tetragonal Al2 As2 In1 P1 (I-4m2, tetragonal) by PW91 → electron effective mass 0.09 electron masses
NbN (P-62m) by PET-OMat-S (machine-learned potential) → volume 11.8 Å³ per atom; vs experiment: NbN (Fm-3m): volume 10.50 Å³/atom (diffraction)
nevskite (BiSe) (P-3m1), -0.8% biaxial strain in the (0001) plane by GFN1-xTB (tight binding) → volume 26.5 Å³ per atom; vs experiment: unstrained BiSe (Fm-3m): volume 26.87 Å³/atom (diffraction)
cubic Ba1 Hf1 O6 Sr1 Zr1 (F-43m, cubic), lattice fixed to that of BaSrHfTiO6 by DFT (PBE) → electron effective mass 0.47 electron masses
tetragonal In1 Na1 O1 (P4/mmm, tetragonal), (001) in-plane biaxial strain of +1.5% by CHGNet 0.3.0 (machine-learned potential) → volume 18.2 Å³ per atom
orthorhombic Al1 In1 P1 Sb1 (Pmm2, orthorhombic), +2.4% [001] uniaxial strain by DFT (PBEsol) (remark: without LO-TO splitting) → highest zone-center phonon 362 cm⁻¹
cubic CsSnBr3 (Pm-3m), +1% biaxial strain in the (110) plane by DFT (LDA) (remark: doubtful: the gap is so narrow that the bands may be inverted) → hole mass (harmonic mean over directions) 0.031 m_e
GaAl3O6 (R3), +1.5% biaxial strain in the (0001) plane by DFT (r2SCAN) → lowest optical phonon at the zone centre (negative if imaginary) 214.5 cm⁻¹
monoclinic Hf2 N6 Ti3 Zr1 (Cm, monoclinic) by MACE-MPA-0 (machine-learned potential) → bulk modulus 259 GPa
Mo1 Se2, freestanding sheet, in-plane strain: +1%, biaxial by DFT (LDA) (remark: without LO-TO splitting) → highest zone-center phonon 358 cm⁻¹
trirutile-type MgTa2O6, +3.6% [001] uniaxial strain by PET-MAD-S 1.6 (machine-learned potential) → volume 11.5 Å³ per atom; vs experiment: unstrained MgTa2O6 (P42/mnm): volume 11.38 Å³/atom (diffraction)
Hf4 S10 Zr1, freestanding sheet, in-plane uniaxial ε = +1%, ⊥ shortest lattice translation by DFT (LDA) → transverse strain in the plane -0.172 %
MgZn5S4Te2 (P3m1), +4.5% biaxial strain in the (0001) plane by DFT (PBEsol) → electron effective mass 0.14 electron masses
orthorhombic Ge2 Pb1 Si1 (Pmm2, orthorhombic), lattice fixed to that of SnSiGe2 by DFT (PBE) (remark: doubtful) → density of states within about 0.2 eV of the Fermi level 0.078 states/eV per atom
delta3-MoN by DFT (PBE) → calculated band gap 0.00 eV; vs experiment: band gap 0 eV (hexagonal, ordered, a metal, no gap)
tetragonal Ga2 Pt1 Rh1 (P4/mmm, tetragonal) by DFT (PBE) (remark: doubtful: it includes the strain energy of another functional's geometry) → formation energy -0.56 eV per atom
orthorhombic Nb1 O8 Ti3 (C222, orthorhombic) by DFT (PBE) → density 4.163 g/cm³, mean distance to the nearest neighbour 1.970 Å, lattice constant a 5.464 Å, lattice constant b 9.736 Å, lattice constant c 5.466 Å, mean distance from the Nb site to its 6 nearest neighbours 1.996 Å
Cl6 Fe1 Sc1, freestanding sheet by DFT (PBEsol) → ionization energy 7.29 eV
Hf3 Se8 V1, freestanding sheet, in-plane strain: +1.6%, biaxial by DFT (PBEsol) (remark: doubtful) → mean distance to the nearest neighbour 2.581 Å, height between the outermost atoms 3.204 Å, shortest distance from V to its first shell of neighbours 2.532 Å, longest distance from V to its first shell of neighbours 2.532 Å
hexagonal As2 Cl2 Sb1 Ta1 (P-6m2, hexagonal) by PBE+D3(BJ) → volume 20.8 Å³ per atom
2H-AgGaO2 (P63/mmc) by DFT (PBE) → lattice constant a 3.039 Å, lattice constant c 12.52 Å, density 6.951 g/cm³, mean distance to the nearest neighbour 2.049 Å, shortest distance from Ag to its first shell of neighbours 2.116 Å, longest distance from Ag to its first shell of neighbours 2.116 Å
fcc Pd by DFT (LDA) → density of states within about 0.2 eV of the Fermi level 2.075 states/eV per atom, mean Fermi velocity 3.080 10⁵ m/s
hexagonal Bi1 Hg2 K2 Sb1 (P-6m2, hexagonal) by MACE-MPA-0+D3(BJ) (machine-learned potential) (remark: doubtful: it relaxed to a cell whose proportions differ from the given one's by over 8%; without LO-TO splitting) → highest zone-center phonon 123 cm⁻¹
hexagonal S1 Se1 W1 (P-6m2, hexagonal), -1.5% [11-20] uniaxial strain by PBE+D3(BJ) → hole mass (harmonic mean over directions) 0.836 m_e, energy relative to the unstrained cell 3.050 meV/atom, uniaxial stress, positive in tension -3.469 GPa